Calculated properties

| Formula | Space group | System | Functional | Result | experimental value |
|---|---|---|---|---|---|
| SnGeSi4N8 | Pm, monoclinic | +2.4% uniaxial strain along [100] | PBE+D3 | electron effective mass 0.46 m0 | - |
| Al3As2Sb | P3m1, trigonal | -1.5% biaxial strain in the (11-20) plane | PBE | unit-cell parameter a 4.135 Å; c-axis length 10.08 Å; theoretical density 3.877 g/cm^3; mean distance to the closest neighbouring atom 2.491 Å; min. Al–1NN distance 2.460 Å; maximum first-shell bond length around aluminum 2.654 Å | - |
| NaGaH4 | P4_2/nmc, tetragonal | - | PBEsol | lowest zone-centre optic mode frequency (negative when imaginary) -304.3 1/cm | - |
| As | Cmce | -1.5% uniaxial strain along [001] | LDA | average volume per atom 21 Å³ per atom | unstrained As (Cmce): volume 22.13 Å³/atom (diffraction) |